| compound | symmetry | case | theory | remark | result | observed |
|---|---|---|---|---|---|---|
| rock-salt CaTe | Fm-3m | - | rev-vdW-DF2 | - | Poisson's ratio (Hill) 0.232; longitudinal sound speed in the polycrystalline material 4.115 km/s; polycrystalline shear wave velocity 2.430 km/s; elastic-constant Debye temperature T_D 252.1 K | - |
| rhombohedral germanium telluride | - | -0.8% biaxial strain in the (0001) plane | r2SCAN | - | a-axis length 4.153 Å; c-axis lattice parameter 11.12 Å; calculated density 6.004 g/cm^3; mean nearest-neighbor separation 2.804 Å; shortest Ge nearest-neighbour distance 2.804 Å; longest Ge bond length in the first coordination shell 3.290 Å | unstrained GeTe (R3m): a = 4.162, c = 10.672 Å (polycrystal, 295 K, XRD); unstrained GeTe (rhombohedral, R3m): density 6.19 g/cm³ |
| NaZnGe | P4/nmm | - | r2SCAN | - | c44 24.11 GPa; directionally averaged bare plasma frequency 5.000 eV; basal-plane Drude plasma energy ħω_p 5.853 eV; intraband plasma frequency ω_p (E ∥ c) 2.549 eV; direction-averaged resistivity scaling figure of merit (ρ_0λ) 16.86 10⁻¹⁶ Ω m²; ρ_0λ within the basal plane 12.70 10⁻¹⁶ Ω m² | - |
| Cd4TeS3 | No. 215 | - | PET-OMAD-S (machine-learned potential) | - | bulk modulus 53 GPa | - |
| PtAl5 | No. 123 | on the lattice of NiAl5 | r2SCAN | - | DOS near E_F (about ±0.2 eV) 0.332 states/eV per atom | - |
| GaAlSb2 | No. 160 | - | PBEsol | without LO-TO splitting | highest Γ-point phonon frequency 317 cm^-1 | - |
| Heusler ScCu2In | No. 225 | - | PBEsol | - | bulk modulus 111 GPa | - |
| rock-salt lanthanum phosphide | - | at 8 GPa | WC+SOC | - | DOS near E_F (about ±0.2 eV) 0.129 states/eV per atom | - |
| CaF2-type PtGa2 | - | - | PBEsol | - | bulk modulus 130 GPa | - |
| β-lead fluoride | - | - | PBE | doubtful | orientationally averaged effective hole mass (harmonic average) 5.674 m_e | - |
| CaIn2 | P63/mmc | - | PBEsol | - | average volume per atom 26.2 Å^3/atom | - |
| rutile-type silica | - | at 4 GPa | PBEsol | - | dilatation ΔV/V -1.334 % | - |
| calcite-type aluminum orthoborate | - | - | PBEsol | without LO-TO splitting | highest Γ-point phonon frequency 1246 cm^-1 | - |
| TaNb2 | No. 227 | - | PBEsol | - | bulk modulus 194 GPa | - |
| ScAgSe2 | No. 164 | +1.5% biaxial strain in the (0001) plane | B3LYP | - | theoretical band-gap energy 1.81 eV | - |
| magnesium plumbide | No. 225 | - | SCAN | - | theoretical band-gap energy 0.00 eV | - |